Simulation summary

We ran HSE06 hybrid DFT on BiPO$_4$ (bismuth phosphate) (Cmcm, No. 63) and found that its calculated lowest direct band-gap energy E$_{dir}$ is 5.484 eV.
We ran SCAN0 on GaCuBr$_4$ (I-4, No. 82) (keeping the CuAlBr$_4$ lattice) and found that its calculated lowest direct band-gap energy E$_{dir}$ is 4.309 eV.
When AgYSSe (Cmm2, No. 35) is calculated with HSE06 hybrid DFT, the calculated lowest direct band-gap energy E$_{dir}$ is 1.876 eV.
When CdAgAsO$_4$ (I-4, No. 82) is calculated with HSE06 hybrid DFT, the calculated lowest direct band-gap energy E$_{dir}$ is 2.911 eV.
When AlIn$_2$P$_2$As (Cm, No. 8) (under 1.5 GPa pressure) is calculated with DD-RSH-CAM, the calculated lowest direct band-gap energy E$_{dir}$ is 1.793 eV.
When BiYMg$_2$O$_6$ (R3, No. 146) is calculated with HISS, the calculated lowest direct band-gap energy E$_{dir}$ is 4.833 eV.
When TiSi3C4 (R3m) is calculated with HSE06 hybrid DFT, the calculated lowest direct band-gap energy E$_{dir}$ is 2.356 eV.
We ran DSH on cubic aluminum nitride (F-43m, No. 216) ((001) biaxial strain, ε = +1.5%) and found that its calculated lowest direct band-gap energy E$_{dir}$ is 5.996 eV. As measured, AlN (F-43m) has a smallest direct gap of 5.93 eV (film, spectroscopic ellipsometry).
We ran GFN1-xTB (tight binding) on AlB$_4$N$_5$ (I-4, No. 82) ((001) biaxial strain, ε = +3%) and found that its calculated lowest direct band-gap energy E$_{dir}$ is 4.394 eV.
We ran HSE06 hybrid DFT on Cs2TeO4 (I4/mmm) (on the lattice of Rb2TeO4) and found that its calculated lowest direct band-gap energy E$_{dir}$ is 3.773 eV.
We ran HSE06 hybrid DFT on hexagonal magnesium boron nitride (+3% axial strain along [1-100] at fixed cross-section) and found that its calculated lowest direct band-gap energy E$_{dir}$ is 2.301 eV.
We ran HISS on SnPb$_3$Se$_4$ (P4/mmm, No. 123) and found that its calculated lowest direct band-gap energy E$_{dir}$ is 0.290 eV.
We ran HSE06 hybrid DFT on ZrGeO4 (Cmmm) (+0.8% biaxial strain in the (010) plane) and found that its calculated lowest direct band-gap energy E$_{dir}$ is 3.022 eV, its elastic strain energy is 2.851 meV atom⁻¹ and its average in-plane normal stress (+ tensile, − compressive) is 5.361 GPa.
When GeSnS$_4$ (I-4, No. 82) is calculated with HSE06 hybrid DFT, the calculated lowest direct band-gap energy E$_{dir}$ is 3.402 eV and the direction-averaged hole mass m$_h$ (harmonic mean) is 0.697 m0.
When InGaAl4P2Bi4 (No. 8) is calculated with r2SCAN+SOC (remark: doubtful: the gap is so narrow that the bands may be crossed or inverted), the calculated lowest direct band-gap energy E$_{dir}$ is 0.124 eV.
When RhCdTlBr$_6$ (P312, No. 149) (keeping the TlCdRhCl$_6$ lattice) is calculated with DFT-LDA, the calculated lowest direct band-gap energy E$_{dir}$ is 1.332 eV.
When HRhO$_2$ (Pmn2$_1$, No. 31) is calculated with HSE12, the calculated lowest direct band-gap energy E$_{dir}$ is 3.147 eV.
When M'-lutetium tantalate (P2/c, No. 13) ((100) biaxial strain, ε = -1.2%) is calculated with HSE06 hybrid DFT, the calculated lowest direct band-gap energy E$_{dir}$ is 6.059 eV.
When ScAl3N4 (Pm) (+3% biaxial strain in the (100) plane, other dimensions held) is calculated with DD-RSH-CAM, the calculated lowest direct band-gap energy E$_{dir}$ is 4.840 eV.
When Rb2AgAuTe2 (P-6m2) (on the lattice of K2AgAuTe2) is calculated with HSE06 hybrid DFT (remark: doubtful), the calculated lowest direct band-gap energy E$_{dir}$ is 0.200 eV.
We ran HSE06 hybrid DFT on Na2ZnGeS3Te (Cm) and found that its calculated lowest direct band-gap energy E$_{dir}$ is 1.919 eV and its direction-averaged hole mass m$_h$ (harmonic mean) is 0.879 m0.
We ran SOGGA11 on Cs2CoS2F (P-3m1) (+1.5% uniaxial strain along [0001]) and found that its calculated lowest direct band-gap energy E$_{dir}$ is 0.708 eV.
We ran HSE06 hybrid DFT on Al$_3$P$_2$As (Imm2, No. 44) and found that its calculated lowest direct band-gap energy E$_{dir}$ is 2.276 eV.
When CaMg$_2$N$_2$ (calcium magnesium nitride) (P-3m1, No. 164) (-1.5% [0001] uniaxial strain) is calculated with DFT-LDA, the calculated lowest direct band-gap energy E$_{dir}$ is 2.234 eV. Experiment gives unstrained CaMg2N2 (P-3m1) a band gap of 3.25 eV (powder, optical reflectance).
We ran B3LYP on Pd$_2$Ti$_2$GeSi (R3m, No. 160) and found that its calculated lowest direct band-gap energy E$_{dir}$ is 2.095 eV, its G$_H$ is 53.65 GPa, its Young's modulus (Voigt–Reuss–Hill average) is 142.8 GPa, its elastic tensor component C$_{11}$ is 229.9 GPa, its elastic tensor component C$_{12}$ is 104.4 GPa and its elastic tensor component C$_{13}$ is 87.97 GPa.
We ran DSH on Ga$_3$InP$_2$As$_2$ (Cm, No. 8) and found that its calculated lowest direct band-gap energy E$_{dir}$ is 1.823 eV.
We ran HSE06 hybrid DFT on alpha-quartz silica and found that its calculated lowest direct band-gap energy E$_{dir}$ is 7.900 eV. Experimentally, SiO2 (P42/mnm) has an optical gap of 8.75 eV (single crystal, 290 K, optical absorption threshold).
When SbPO4 (Cmcm) is calculated with QSGW, the calculated lowest direct band-gap energy E$_{dir}$ is 6.768 eV.
When InVO$_4$ (indium vanadate) (Pnc2, No. 30) is calculated with r2SCAN+D3(BJ)-ATM, the calculated lowest direct band-gap energy E$_{dir}$ is 2.694 eV.
When 6H-CdI2 (P3m1) is calculated with GW (G₀W₀@PBEsol), the calculated lowest direct band-gap energy E$_{dir}$ is 3.612 eV. When CdI2 (P63mc) is measured, the smallest direct gap is 3.8 eV (at an unstated temperature, by optical reflectivity, on a single crystal).
When InB$_3$N$_4$ (Cm, No. 8) ((001) biaxial strain, ε = +1%) is calculated with DD-RSH-CAM, the calculated lowest direct band-gap energy E$_{dir}$ is 2.316 eV.
When CaPdO3 (P63mc) is calculated with HSE06 hybrid DFT, the calculated lowest direct band-gap energy E$_{dir}$ is 3.627 eV and the direction-averaged hole mass m$_h$ (harmonic mean) is 2.013 m0.